Computed values

Calculations on CoLa2Si [R3m] with DFT (r2SCAN) (remark: without LO-TO splitting) yield a highest zone-center phonon frequency of 322 cm-1.
Calculations on Mo3ZrCN [Imm2] with hybrid DFT (HSE06) yield a density of states within about 0.2 eV of the Fermi level of 0.390 states/eV per atom.
With SevenNet-l3i5 (machine-learned potential), we obtain for GaMnRu2 [Fm-3m] (fixed Co2MnGa cell) a lowest optical phonon at the zone centre (negative if imaginary) of 139.5 cm⁻¹.
With DFT-LDA, we obtain for Nb4InGeN2 [P-6m2] a density of states within about 0.2 eV of the Fermi level of 0.476 states/eV per atom.
Calculations on Al2Mo3Nb2Ta [C2] with DFT (PBEsol) yield a phonon-limited resistivity at 300 K of 101 μΩ cm.
With PET-OMAD-S (machine-learned potential), we obtain for Al3InN3As [Pm] a lowest optical phonon at the zone centre (negative if imaginary) of 79.85 cm⁻¹.
With DFT (r2SCAN), we obtain for NiRh2InC [P4/mmm] a formation energy of -0.2 eV/atom.
With DFT (r2SCAN), we obtain for CdS [R3m] a static dielectric constant of 9. Experiment gives CdS (P63mc) a static permittivity of 8.9 (300 K).
Calculations on Al3W3Nb2TaTi3 [Imm2] ((001) in-plane biaxial strain of +1%) with DFT (PBEsol) yield an energy relative to the unstrained cell of 1.565 meV/atom and a mean in-plane stress, positive in tension of 1.608 GPa.
Calculations on PbSnAg2Br6 [Cm] with r2SCAN+rVV10 yield a volume of 35 Å³/atom.
Calculations on IrW7 [Pm-3] with PET-MAD-S 1.6 (machine-learned potential) (remark: without LO-TO splitting) yield a highest zone-center phonon frequency of 233 cm-1.
With DFT (r2SCAN), we obtain for GaSc3 [Pm-3m] a lattice constant a of 4.376 Å, a density of 4.053 g/cm³ and a mean distance to the nearest neighbour of 3.095 Å.
With hybrid DFT (HSE06), we obtain for AlCu2Ni2 [I4/mmm] (remark: doubtful: it relaxed to a cell whose proportions differ from the given one's by over 8%) a volume of 12 Å³/atom.
Calculations on CrW4 [I4/m] with SevenNet-l3i5 (machine-learned potential) yield a formation energy of 0.0 eV/atom.
Calculations on D019 Ir3Mo ((0001) in-plane biaxial strain of +1.5%) with PET-OMat-S (machine-learned potential) yield a volume of 15 Å³/atom. Experiment gives unstrained Ir3Mo (P63/mmc) a volume of 14.29 Å³/atom (diffraction).
Calculations on Cu4Zn5 [I4/mmm] (at a pressure of 16 GPa) with hybrid DFT (HSE06) yield a computed band gap of 0.0 eV.